formula & space group & case & expt. & method & remark & result \\
\hline
La$_{4}$BaSi$_{3}$O$_{13}$ & P6$_{3}$, hexagonal & temperature: 300, mass of: Ba, mass: 226.0 & - & Boltzmann equation in r2SCAN, with Ba's mass set to 226 & - & relative coherence contribution to the lattice thermal conductivity at 300 K (BTE, r2SCAN, one element's mass changed) 37.46 %; four-phonon contribution to the total scattering rate of heat-carrying phonons at 300 K with one element's mass modified (BTE, r2SCAN) 26.5 %; κ-weighted median phonon MFP at 300 K with mass substitution on one element (Boltzmann transport, r2SCAN meta-GGA) 13.4 nm; BTE-calculated LTC along the a axis at 300 K using r2SCAN with one element assigned a different mass 1.27 W/m·K; r2SCAN lattice thermal conductivity κ$_{lat}$ in the b direction at 300 K from the Boltzmann transport equation with one element's mass altered 1.27 W/m·K; lattice thermal conductivity along the c axis at 300 K (BTE, r2SCAN, one element's mass modified) 1.12 W/m·K \\
Y$_{2}$Sr$_{9}$O$_{12}$ & P$\bar{3}$m1, trigonal & gap: G0W0 & - & G₀W₀@r2SCAN & - & calculated G0W0 direct quasiparticle gap 5.82 eV \\
Al$_{2}$AgLiNa$_{4}$F$_{12}$ & R3, rhombohedral & - & - & a learned potential, harmonic, on a structure that the potential relaxed and DFT didn't & - & wavenumber of the lowest-lying q = 0 optical phonon computed with an ML potential (negative for an unstable mode) 62 cm⁻¹; ML-potential frequency of the top Gamma-point phonon excluding the LO shift 683 cm⁻¹; minimum phonon frequency over cell-doubling q-points with a machine-learned interatomic potential (negative values denote imaginary frequencies) 39 cm⁻¹; wavenumber of the largest imaginary mode from a machine-learned force field (written as negative, 0 if absent) 0 cm⁻¹; MLIP maximum phonon frequency 690 cm⁻¹; first moment of the normalised phonon DOS from a machine-learned potential 289 cm⁻¹ \\
Hf2(O2)F6 & Cmmm & - & - & HSE & - & calculated direct band gap 4.93 eV \\
RhPdBe2 & Fm-3m & wavelength: 633, thickness: 10 & - & PBEsol, for the best-conducting or the mean polarisation & above a zero of ε1 at 5.44 eV that is too damped to count & lowest plasmon energy for the most conductive or the average polarisation 22.40 eV \\
ScTiOs2 & Fm-3m & (331) surface & - & GGA-PBEsol & - & E$_{surf}$ 2.9 J m-2 \\
Al$_{2}$Si$_{2}$O$_{7}$ & C2/m, monoclinic & - & - & HSE & - & calculated direct band gap 7.30 eV \\
Ba(IO3)2 & C2/c & - & formation enthalpy = -1027 kJ/mol (compiled standard thermochemical table) & r2SCAN+rVV10 & - & enthalpy of formation -1.2 eV/atom \\